C6H3N5O6 (Pca21): theory against experiment

Volume
- calculated, r2SCAN+rVV10: 10.59 Å³/atom
- measured: 10.95 Å³/atom (93 K, diffraction)
- measured: 10.90 Å³/atom (90 K, diffraction)